DFT results

Calculations on SnGe<sub>3</sub>C<sub>2</sub> (space group #8) (at 4 GPa) with SevenNet-0 (machine-learned potential) (remark: doubtful: it relaxed to a cell whose proportions differ from the given one's by over 8%; without LO-TO splitting) yield a top optical phonon of 1056 cm-1.

When LiNbO3 (R-3) is measured, the highest zone-centre phonon is 738 cm⁻¹ (powder, Raman scattering). Calculations on ilmenite LiNbO<sub>3</sub> with DFT (PBEsol) (remark: without LO-TO splitting) yield a top optical phonon of 774 cm-1.

Calculations on PbZn3Se2Te2 (space group R3m) (on the lattice of HgZn3Se2Te2) with PET-OMat-S (machine-learned potential) (remark: without LO-TO splitting) yield a top optical phonon of 217 cm-1.

With hybrid DFT (HSE06), we obtain for Ni<sub>6</sub>Zn<sub>2</sub>C (space group #225) (remark: without LO-TO splitting) a top optical phonon of 664 cm-1.

With rVV10, we obtain for As<sub>4</sub>Se<sub>3</sub> (space group #166) (remark: without LO-TO splitting) a top optical phonon of 256 cm-1.

Calculations on ZnGa<sub>4</sub>P<sub>4</sub>S (space group #160) with MACE-MPA-0 (machine-learned potential) (remark: without LO-TO splitting) yield a top optical phonon of 356 cm-1.

Calculations on Ga<sub>4</sub>Al<sub>2</sub>N<sub>4</sub>SbP (space group #8) (+1.5% biaxial strain in the (100) plane) with PET-OMat-S (machine-learned potential) (remark: without LO-TO splitting) yield a top optical phonon of 612 cm-1.

Calculations on Ag<sub>2</sub>CdGeS<sub>4</sub> (space group #121) (+2% uniaxial strain along [100]) with DFT (PBEsol) (remark: without LO-TO splitting) yield a top optical phonon of 361 cm-1.

Calculations on BaCaAg2As2 (space group P-3m1) with BEEF-vdW (remark: without LO-TO splitting) yield a top optical phonon of 180 cm-1.

Calculations on B<sub>4</sub>N<sub>2</sub>PAs (space group #160) with SevenNet-l3i5 (machine-learned potential) (remark: doubtful: it relaxed to a cell whose proportions differ from the given one's by over 8%; without LO-TO splitting) yield a top optical phonon of 1088 cm-1.

Calculations on tetragonal WO<sub>3</sub> (space group #130) with DFT (PBEsol) (remark: without LO-TO splitting) yield a top optical phonon of 1059 cm-1.

In the lab, CdS (F-43m) shows a highest zone-centre phonon of 246 cm⁻¹ (film, 4.1 nm, 100 K, in situ resonant Raman). Calculations on greenockite (CdS) (-2.25% uniaxial strain along [1-100], other dimensions held) with DFT (LDA) (remark: without LO-TO splitting) yield a top optical phonon of 324 cm-1.